Calculated properties

According to DFT-PBEsol, a (11-20)-oriented surface of NaSbTe2 (R-3m, no. 166) (4.4 Å film) has a calculated smallest direct gap of 1.549 eV. When bulk NaSbTe2 (alloy, Fm-3m) is measured, the band gap is 0.47 eV.

According to DFT-PBEsol, a (110)-oriented surface of Zn2SO (P4/mmm, no. 123) (7.1 Å film) has a mean distance to the nearest neighbour of 2.180 Å, a distance between the film's outermost nuclei of 5.457 Å and a shortest distance between two atoms of 2.000 Å.

According to DFT (LDA), YSc2AlN4 (Pmm2, no. 25) (remark: doubtful: the gap is so narrow that the bands may be inverted) has a hole mass (harmonic mean over directions) of 0.271 m_e.

At the DFT-PBE level, In2BPSb2 (P3m1, no. 156) shows a calculated band gap of 0.00 eV.

According to rev-vdW-DF2, a neutral sulfur antisite on the antimony site (SSb) (site 2 of 2) in a sheet of GeSb2S4 (28-atom cell) (remark: doubtful) has a work function of 6.07 eV.

According to HSE06@PBE, a (110)-oriented surface of C (Fd-3m, no. 227) (18.9 Å film, hydrogen-capped) has an ionization potential of 3.49 eV.

According to WC, a (100)-oriented surface of tetragonal double perovskite Sr2GaSbO6 (8.3 Å film) has an electron affinity of 4.70 eV.

At the r2SCANh level, a (100)-oriented surface of HfSi4C5 (I-4, no. 82) (14.1 Å film) (remark: doubtful: the step to a band edge, which was taken from another method's bands, may not hold here) shows an ionization potential of 5.38 eV.

According to PET-OMat-S (machine-learned potential), a neutral silicon antisite on the germanium site (SiGe) (site 2 of 5) in Sn2Ge5Si (R3m, no. 160) (32-atom cell, from the pure elements) has a defect formation energy of 0.13 eV.

At the DFT-r2SCAN level, a two-dimensional structure of WMoSe4 (Pmma, no. 51) (1 layer) shows an electron affinity of 3.73 eV.

According to DFT-PBEsol, a (11-20)-oriented surface of Cd2AsCl (R3m, no. 160) (4.4 Å film) has a surface energy of 0.15 J/m².

At the PBE+D3(BJ) level, a two-dimensional structure of ZnTiSb2 (R3m, no. 160) (2 layers) (remark: doubtful) shows an electron affinity of 4.35 eV.

At the vdW-DF-cx level, a neutral vacancy on the arsenic sublattice (VAs) in GeAs (I4mm, no. 107) (32-atom cell) shows a density of states within about 0.4 eV of the Fermi level of 0.320 states/eV per atom.

At the PET-OMAD-S (machine-learned potential) level, a (010)-oriented surface of In2GaP3 (Imm2, no. 44) (18.2 Å film) shows a surface energy of 0.74 J/m².

According to DFT-PBEsol, a (11-20)-oriented surface of Zn2SSe (P3m1, no. 156) (5.8 Å film) has a surface energy of 0.43 J/m².

At the PBE+D3(BJ) level, HfZrSe6 (Pm) shows a density of states within about 0.2 eV of the Fermi level of 0.121 states/eV per atom.